formula & space group & system & functional & remark & result & experiment \\
\hline
InAlPAs & #156 & +1.5% axial strain in the [1-100] direction & r2SCAN+D3(BJ) & - & hole mass (harmonic mean over directions) 0.245 m_e; energy relative to the unstrained cell 1.690 meV/atom; uniaxial stress, positive in tension 1.543 GPa & - \\
MoBr4 & C2/m & +1.6% uniaxial strain along [001] & DFT-HSE06 & - & net moment 0.20 μB/atom & - \\
PdO2F & #20 & - & optB86b-vdW & doubtful: it includes the strain energy of another functional's geometry & energy of formation -0.63 eV/atom & - \\
KCO2H & #63 & - & DFT-HSE06 & - & energy of formation -1.34 eV/atom & formation enthalpy -1.409 eV/atom (298.15 K, critically evaluated thermochemical data) \\